Simulation summary

rhombohedral Li$_2$SnSe$_3$ (No. 148) by r2SCAN+rVV10 -> volume 20.7 Å³ per atom [experimental value: Li2SnSe3 (Cc): volume = 25.08 Å³/atom (173 K, diffraction)]
monoclinic HfZrN$_3$ (No. 12) by HSE06 hybrid DFT -> theoretical band gap 2.51 eV
Li9Ge2 (C2/m) by r2SCAN meta-GGA -> volume 15.7 Å³ per atom
hexagonal Gd$_6$CoTe$_2$ (No. 189) by r2SCAN meta-GGA -> formation energy -0.72 eV per atom